[PBEsol] LaOs2Si2 (space group I4/mmm): heat of formation = -0.71 eV atom⁻¹
[PET-OMat-S (machine-learned potential)] FeNi3B2 (space group Fmm2), (110) surface, 3.6 Å film (remark: not the ground state): specific surface energy = 2.21 J/m²
[PBEsol] Hf₆TaWC₈ (space group I4/mmm): D(E) averaged from about 0.4 eV below to about 0.4 eV above EF = 0.251 states/eV per atom, ΔH_mix relative to Hf₃TaC₄ (P4/mmm) and Hf₃WC₄ (P4/mmm) = -2.986 meV/atom
[PBEsol] KCrSbAsS7 (space group P1): heat of formation = -0.37 eV atom⁻¹
[LDA] SC16 GaAs (space group Pa-3), Te substituting for As, 6.25% Te: unit-cell parameter a = 6.935 Å, mean distance between the dopant and its 4 nearest neighbours = 2.699 Å, relative variation of the volume per atom = 1.987 %
[PBE] KIn₄ (space group I4/mmm): heat of formation = -0.14 eV atom⁻¹
[HSE06@PBE] monoclinic InSe (space group C2/m), sheet, 2 layers: calculated energy gap = 2.10 eV [experiment: InSe (gamma, layered, R3m): optical gap 1.9 eV (few layers, 2 layers, photoluminescence)]
[SevenNet-l3i5+D3(BJ) (machine-learned potential)] Tl₂O (space group R-3m): heat of formation = -0.61 eV atom⁻¹ [experiment: formation enthalpy -43.18 kcal/mol (298 K)]
[PBEsol] ZrWC₂ (space group P-6m2), (11-20) facet, 9.1 Å film: D(E) averaged from about 0.2 eV below to about 0.2 eV above EF = 0.617 states/eV per atom
[PBEsol] Si₃C (space group P3m1): D(E) averaged from about 0.2 eV below to about 0.2 eV above EF = 0.226 states/eV per atom, average Fermi velocity = 5.064 10⁵ m/s
[PET-OMAD-S (machine-learned potential)] NaCl-type LuBi, (001) facet, 9.3 Å film: specific surface energy = 0.35 J/m²
[r2SCAN] NaZnSb (space group P4/nmm), substitutional gallium on the zinc site, 1 in 8: unit-cell parameter a = 4.485 Å, lattice parameter c = 7.349 Å, mean distance between the dopant and its 4 nearest neighbours = 2.776 Å, relative variation of the volume per atom = 1.627 %